DFT results

According to RPBE, rock-salt HfN [Fm-3m] (compare: structure) has a RPBE equilibrium volume of 11.96 Å^3/atom and a ΔE$_{f}$ (RPBE) of -1.464 eV/atom. Experiment gives it a volume of 11.53 Å³/atom (diffraction) and a formation enthalpy of -88.24 kcal/mol (cubic). At the RPBE level, tetragonal Sn$_{3}$NiBa [I4mm, #107] (compare: mixture) shows a RPBE equilibrium volume of 27.10 Å^3/atom and a ΔE$_{f}$ (RPBE) of -0.433 eV/atom. According to RPBE, SrYS2 [R-3m] (compare: mixture) has a RPBE equilibrium volume of 24.62 Å^3/atom and a ΔE$_{f}$ (RPBE) of -1.955 eV/atom. According to RPBE, BeInF3 [Pnma] (compare: mixture) has a RPBE equilibrium volume of 20.37 Å^3/atom and a ΔE$_{f}$ (RPBE) of -2.589 eV/atom.